[r2SCAN+SOC] IrPt₇ [Fm3̄m], neutral Ir antisite on the Pt site (next to 2 Ir and 10 Pt), 32-atom cell, Pt-rich (remark: doubtful): defect formation enthalpy ΔHf = -0.2 eV
[PBEsol] Pt₇Ag₆ [R3̄m], (101̄1) surface, 9.0 Å film: N(E) within ~0.2 eV of EF = 0.580 states/eV per atom
[HSE06] Sc₂MnRh₃ [Cmmm], (0 1 0) surface, 19.7 Å film: N(E) within ~0.2 eV of EF = 0.298 states/eV per atom, spin polarization near EF = -6.60 %, largest on-site spin moment = 4.286 Bohr magnetons
[HSE06] Sc₂MoSi₂ [P4/mbm], (1 0 0) surface, 10.0 Å film (remark: doubtful: it includes the strain energy of another functional's geometry): surface energy γ = 2.4 J/m^2
[N12] AgCuF₆ [P312], neutral interstitial O, 24-atom cell, from the pure elements (remark: doubtful: it includes the strain energy of another functional's geometry): defect formation enthalpy ΔHf = 2.3 eV
[r2SCAN] Ir4Zn5 [I4/mmm], (110) surface, 11.2 Å film: N(E) within ~0.2 eV of EF = 0.700 states/eV per atom
[r2SCAN] BaLaBi [I4/mmm], neutral La self-interstitial, 30-atom cell: N(E) within ~0.4 eV of EF = 1.004 states/eV per atom
[r2SCAN] Ba₂LaTaO₆ [R3̄], neutral La antisite on the Ba site, 30-atom cell: computed maximum bandgap in the neighbourhood of the Fermi energy = 4.192 eV, computed gap between the highest occupied and lowest unoccupied levels = 0.000 eV
[SevenNet-0 (machine-learned potential)] Sc₈As₃PSe₄ [R3̄m]: atomic volume = 21 Å³ per atom
[HSE03] Co₃Al₄ [R3̄m], (0001) surface, 19.2 Å film: N(E) within ~0.2 eV of EF = 0.558 states/eV per atom
[r2SCAN+D3(BJ)] Hg₃As₂Cl₂ [P1̄]: lattice parameter along the a axis = 4.386 Å, b lattice parameter = 5.967 Å, c-axis lattice parameter = 8.345 Å
[r2SCAN] Mn₂CoGa [F4̄3m], vanadium replacing Co, 1 in 8 (remark: doubtful): substitution energy E_sub = -0.2 eV
[PET-OMAD-S+D3(BJ) (machine-learned potential)] CaCdI₄ [C2/m], 2D sheet, 2 layers: energy of cleavage = 0.4 J/m^2
[LDA] ZrW2MoSe5S3 [Pm]: N(E) within ~0.4 eV of EF = 0.324 states/eV per atom
[HSE06] RuFeIrSi [F-43m], (110) surface, 8.3 Å film (remark: doubtful: it includes the strain energy of another functional's geometry): surface energy γ = 2.2 J/m^2
[HSE06] Ta₆Nb [C2/m], (1 0 0) surface, 10.3 Å film: N(E) within ~0.2 eV of EF = 0.978 states/eV per atom
[rMS-RPBEl] L21 DyAg₂In: atomic volume = 21 Å³ per atom; vs experiment: volume = 20.62 Å³/atom (diffraction)
[mBEEF] TiNbC [R3m]: N(E) within ~0.4 eV of EF = 0.679 states/eV per atom
[SCAN+rVV10] Ti₃CrAl₂C₂ [P3m1]: N(E) within ~0.4 eV of EF = 0.464 states/eV per atom
[r2SCAN+D3(BJ)] HfSnS₄ [C2/m], Cl replacing S (next to 2 Hf and 1 Sn), 1 in 24: substitution energy E_sub = -1.1 eV
[HSE06] Pt₂NiCuAl₆ [P3m1], Zn replacing Al (next to 3 Cu and 3 Pt), 1 in 24: N(E) within ~0.4 eV of EF = 0.170 states/eV per atom
[PBEsol] La₃InGe [Fmmm], (1 1 0) surface, 5.8 Å film: N(E) within ~0.2 eV of EF = 1.152 states/eV per atom
[HSE06] SrPtAl₂ [R3̄m], (112̄0) surface, 6.5 Å film (remark: doubtful: it includes the strain energy of another functional's geometry): surface energy γ = 1.2 J/m^2
[r2SCAN+SOC] CuCo₂Te₄ [I4₁/amd], P replacing Te, 1 in 16 (remark: doubtful: it includes the strain energy of another functional's geometry): substitution energy E_sub = 0.5 eV
[PBEsol] TaNi₆In [P4/mmm], neutral In antisite on the Ta site, 32-atom cell: N(E) within ~0.4 eV of EF = 0.782 states/eV per atom
[PBEsol] Ti4GeC2P [P-6m2], neutral Ti vacancy (site 2 of 2), 32-atom cell, from the pure elements: defect formation enthalpy ΔHf = 5.4 eV
[TM] Ru₄Co₅Ir₃ [C2]: N(E) within ~0.4 eV of EF = 1.248 states/eV per atom
[r2SCAN+rVV10] Ni8Sb [I4/mmm], (001) surface, 7.2 Å film: work function = 4.9 eV
[PBEsol] TiAu9 [C2/m], neutral Au vacancy (site 1 of 5), 30-atom cell, Au-rich: defect formation enthalpy ΔHf = 0.6 eV
[HSE06] zinc tantalate [Imm2], (1 0 0) surface, 8.4 Å film: computed band gap = 4.8 eV; vs experiment: bulk ZnTa2O6 (Pbcn): band gap = 4.36 eV
[PBEsol] Ni₃CuSn₃ [Cm]: B0 = 117 GPa
[AM05] WCo4NiSi9 [R3m]: N(E) within ~0.4 eV of EF = 0.323 states/eV per atom